Relaxed structures from a DFT study of SiGe (F-43m) with Zn on 1.56% of the Si sites (3.7×10²⁰ cm⁻³); ordered alloy, periodic array of neutral dopants, at the undoped r2SCAN lattice

They can include metastable forms, forms that only their symmetry keeps from distorting, and reference structures, such as a clean host or a free molecule. Many lattices were held, and may come from another functional.

A doped cell (64 Ge, 63 Si and 1 Zn atoms), relaxed in r2SCAN on the undoped crystal's lattice:
128
Lattice="0 11.0936 11.0936 11.0936 0 11.0936 11.0936 11.0936 0" pbc="T T T"
Ge -0.001 0.001 0.001
Ge 2.772 2.772 -0.001
Ge 8.321 8.322 -0.001
Si 1.383 1.39 1.39
Si 4.159 4.16 1.386
Si 6.933 6.935 1.386
Si 9.704 9.71 1.39
Ge 2.772 -0.001 2.772
Ge 5.546 2.773 2.773
Ge 2.772 5.545 2.775
Ge 8.321 5.547 2.773
Ge 5.548 8.322 2.775
Ge 11.095 8.322 2.772
Si 4.159 1.386 4.16
Si 1.381 4.16 4.16
Si 6.933 4.16 4.16
Si 4.159 6.935 4.16
Si 9.708 6.935 4.16
Si 6.933 9.713 4.16
Si 12.48 9.707 4.16
Si 9.702 12.486 4.178
Ge 2.772 2.775 5.545
Ge 8.321 2.773 5.547
Ge 5.546 5.547 5.547
Ge 2.772 8.321 5.548
Ge 8.319 8.322 5.545
Ge 13.864 8.324 5.543
Ge 11.097 11.09 5.543
Si 6.933 1.386 6.935
Si 4.159 4.16 6.935
Si 9.708 4.16 6.935
Si 1.383 6.93 6.93
Si 6.934 6.935 6.935
Si 12.483 6.932 6.932
Si 4.163 9.71 6.93
Si 9.706 9.71 6.932
Si 15.255 9.704 6.932
Si 6.952 12.486 6.928
Si 12.477 12.481 6.932
Si 9.702 15.236 6.928
Ge 8.321 -0.001 8.322
Ge 5.548 2.775 8.322
Ge 11.095 2.772 8.322
Ge 2.772 5.548 8.321
Ge 8.319 5.545 8.322
Ge 13.864 5.543 8.324
Ge -0.001 8.319 8.319
Ge 5.546 8.321 8.321
Ge 11.092 8.319 8.319
Ge 16.644 8.324 8.324
Ge 2.775 11.095 8.319
Ge 8.317 11.09 8.324
Ge 13.868 11.095 8.319
Ge 11.097 13.871 8.324
Si 9.704 1.39 9.71
Si 6.933 4.16 9.713
Si 12.48 4.16 9.707
Si 4.163 6.93 9.71
Si 9.706 6.932 9.71
Si 15.255 6.932 9.704
Si 1.387 9.707 9.707
Si 6.933 9.707 9.707
Si 12.48 9.707 9.707
Si 18.027 9.707 9.707
Si 4.163 12.483 9.704
Si 9.706 12.481 9.704
Si 15.255 12.481 9.71
Si 6.933 15.254 9.701
Si 12.48 15.254 9.707
Si 9.704 18.024 9.704
Ge 11.097 5.543 11.09
Ge 2.775 8.319 11.095
Ge 8.317 8.324 11.09
Ge 13.868 8.319 11.095
Ge 5.546 11.092 11.092
Ge 11.092 11.095 11.095
Ge 16.644 11.09 11.09
Ge 8.319 13.868 11.092
Ge 13.864 13.871 11.09
Ge 19.412 13.869 11.104
Ge 5.548 16.639 11.092
Ge 11.095 16.641 11.092
Ge 16.642 16.639 11.104
Si 9.702 4.178 12.486
Si 6.952 6.928 12.486
Si 12.477 6.932 12.481
Si 4.163 9.704 12.483
Si 9.706 9.704 12.481
Si 15.255 9.71 12.481
Si 6.934 12.479 12.479
Si 12.483 12.481 12.481
Si 18.009 12.486 12.486
Si 15.259 15.236 12.486
Si 9.708 15.253 12.479
Si 12.484 18.024 12.483
Ge 11.097 8.324 13.871
Ge 8.319 11.092 13.868
Ge 13.864 11.09 13.871
Ge 19.412 11.104 13.869
Ge 11.095 13.868 13.868
Ge 16.643 13.869 13.869
Ge 22.177 13.869 13.869
Ge 13.878 16.639 13.869
Ge 19.412 16.638 13.869
Ge 16.642 19.403 13.869
Si 9.702 6.928 15.236
Si 15.259 12.486 15.236
Si 6.933 9.701 15.254
Si 12.48 9.707 15.254
Si 9.708 12.479 15.253
Si 12.486 15.254 15.254
Zn 18.027 15.254 15.254
Si 15.259 18.022 15.272
Ge 5.548 11.092 16.639
Ge 11.095 11.092 16.641
Ge 16.642 11.104 16.639
Ge 13.878 13.869 16.639
Ge 19.412 13.869 16.638
Ge 11.095 16.639 16.639
Ge 16.643 16.638 16.638
Ge 22.177 16.639 16.639
Ge 19.412 19.403 16.639
Si 9.704 9.704 18.024
Si 12.484 12.483 18.024
Si 15.259 15.272 18.022
Si 18.009 18.022 18.022
Ge 16.642 13.869 19.403
Ge 19.412 16.639 19.403
